Q: What does r²SCAN+rVV10 give for BaH4Se3 (space group Pmc21)?
A: The formation energy is -0.6 eV/atom.

Q: What does DFT (r2SCAN) give for CCeCr2Si2 (space group P4/mmm) (spin-paired calculation)?
A: The formation energy is -0.4 eV/atom.

Q: What does r²SCAN+rVV10 give for As3Ge3K (space group Pnma)?
A: The formation energy is -0.2 eV/atom.

Q: What does DFT (r2SCAN) give for Ba2MnO6Te (space group Fm-3m)?
A: The formation energy is -2.3 eV/atom.

Q: What does DFT (r2SCAN) give for FeMn6N2Zn (space group P4/mmm)?
A: The formation energy is -0.3 eV/atom.

Q: What does r²SCAN+rVV10 give for As2Cs2Pd (space group Cmcm)?
A: The formation energy is -0.7 eV/atom.

Q: What does DFT (r2SCAN) give for LiPtZn3 (space group Cmcm)?
A: The formation energy is -0.5 eV/atom.

Task: estimate the DFT (r2SCAN) result for SrGdNiO4 (space group I4mm).
Answer: formation energy -2.6 eV/atom

Q: What does DFT (r2SCAN) give for Cs2Pt3S4 (space group Fmmm)?
A: The formation energy is -0.9 eV/atom.

Task: estimate the DFT (r2SCAN) result for chalcopyrite CuS2Tl.
Answer: formation energy -0.3 eV/atom
Measurements on it find a formation enthalpy of -93.59 kJ/mol (298 K, EMF with Cu4RbCl3I2 solid electrolyte).

Q: What does DFT (r2SCAN) give for K2WCl6 (space group I4/mmm)?
A: The formation energy is -1.6 eV/atom.
When K2WCl6 (Fm-3m) is measured, the formation enthalpy is -1380 kJ/mol, or -1.589 eV/atom (single crystal, 298 K).

Task: estimate the DFT (r2SCAN) result for Mn3FeCo4 (space group P4/mmm).
Answer: formation energy -0.2 eV/atom

Q: What does r²SCAN+rVV10 give for RhSbSr (space group P21/c)?
A: The formation energy is -0.9 eV/atom.

Task: estimate the r²SCAN+U result for Cr8O21 (space group P-1).
Answer: formation energy -1.7 eV/atom
Measurements on it find a formation enthalpy of -4677.7 kJ/mol (298 K).

Task: estimate the DFT (r2SCAN) result for pyrochlore-type O7Sc2Si2.
Answer: formation energy -3.4 eV/atom

Task: estimate the DFT (r2SCAN) result for BaRh2Si9 (space group C2/c).
Answer: formation energy -0.4 eV/atom